DFT results

PtAgCu2 [I-4m2] by MACE-MPA-0 (machine-learned potential) => C44 54.38 GPa, Poisson's ratio νH in the Hill approximation 0.388
white tin (elemental tin), 1.5 GPa by r²SCAN (remark: without LO-TO splitting) => maximum zone-center phonon frequency (no LO-TO splitting) 134 cm-1; vs experiment: Sn (beta-Sn, body-centred tetragonal, I41/amd) at ambient pressure: highest zone-centre phonon 125.1 cm⁻¹ (300 K, Raman scattering)
cubic columbium carbide, ε_[110] = +1.2%, uniaxial by PET-OMAD-S (machine-learned potential) => V/N 11.1 Å^3/atom; vs experiment: unstrained NbC (Fm-3m): volume 11.16 Å³/atom (diffraction)
rock-salt CaTe [Fm-3m] by SCAN => hole conductivity effective mass (directional harmonic mean) 0.343 m_0
boron nitride [Fmm2], 4 GPa by GFN1-xTB (tight binding) => conduction-band effective mass 0.86 m_0
ordered AlP₀.₅As₀.₅ [I4̄2d] by PBEsol => C13 60.39 GPa, C33 117.5 GPa, C44 55.46 GPa, Poisson's ratio νH in the Hill approximation 0.273, Vickers hardness predicted by an empirical model 6.419 GPa, vL (polycrystal) 6.663 km/s
TiMoN2 [P-6m2] by r²SCAN => basal-plane ρλ 10.14 10⁻¹⁶ Ω m², (ρλ)_c 14.62 10⁻¹⁶ Ω m²
B₂AsSb [R3m], 8 GPa by rSCAN => conduction-band effective mass 0.30 m_0